Computed values

MACE-MPA-0 (machine-learned potential) predicts that lanthanum dialuminide (LaAl2) (space group No. 65) has a formation energy of -0.33 eV per atom. Experiment gives LaAl2 (Fd-3m) a formation enthalpy of -36 kcal/mol, or -0.52 eV/atom (298 K).
HSEsol gives Pb2STe (space group C2/m) a computed band-gap energy of 0.85 eV.
r²SCAN predicts that SrCd2S3 (space group No. 65) has a computed band-gap energy of 0.00 eV.
vdW-DF predicts that BaSrHf2O6 (space group No. 123) (remark: doubtful) has a hole conductivity effective mass (directional harmonic mean) of 1.237 mₑ.
MACE-MPA-0 (machine-learned potential) predicts that Li2TaNbO6 (space group R3) (+1.5% biaxial strain in the (0001) plane) has a V/N of 11.2 Å3/atom.
HSE06+D3(BJ) predicts that a 2D form of AgP2BiS6 has a computed Eg (direct) of 2.971 eV.
GGA-PBE predicts that CdSn3S4 (space group No. 166) (+3% strain along the [0001] axis, no transverse cell relaxation) has a computed band-gap energy of 0.15 eV.
GGA-PBEsol gives Hf2ZrCr2N5 (space group No. 160) (under biaxial strain of +1% in the (0001) plane) an a-axis lattice constant of 3.147 Å, a c of 36.46 Å, a volumetric mass density of 9.910 g/cm^3, an average distance from each atom to its closest neighbor of 2.159 Å, a shortest Zr–neighbor distance in the first coordination shell of 2.240 Å and a largest Zr–ligand distance in the first coordination shell of 2.279 Å.
vdW-DF-cx gives Cd2SSe (space group No. 115) (under biaxial strain of +3% in the (001) plane) (remark: without LO-TO splitting) a highest optical phonon frequency at Γ of 256 cm-1.
vdW-DF2 gives K2ClBr (space group No. 166) (under biaxial strain of -3% in the (0001) plane) (remark: without LO-TO splitting) a highest optical phonon frequency at Γ of 160 cm-1.
revPBE gives Ag5AuSn2 (space group No. 25) a near-Fermi-level density of states (DOS, window half-width ≈ 0.2 eV) of 0.296 states/eV per atom.
GGA-PBE gives InAuSe (space group Cmme) a near-Fermi-level density of states (DOS, window half-width ≈ 0.2 eV) of 0.206 states/eV per atom.
GGA-PBE predicts that cristobalite-type boron phosphate (remark: without LO-TO splitting) has a highest optical phonon frequency at Γ of 1090 cm-1.
revPBE+D3(BJ) gives Sn2GeSi3N8 (space group No. 6) (remark: doubtful) a hole conductivity effective mass (directional harmonic mean) of 1.537 mₑ.
PET-OMat-S (machine-learned potential) gives MoCoCdAl9 (space group P-6m2) a bulk modulus K of 64 GPa.
WC gives δ-niobium nitride (P = 9 GPa) a computed band-gap energy of 0.00 eV. As measured, NbN (Fm-3m) at ambient pressure has a band gap of 0 eV (a metal, no gap).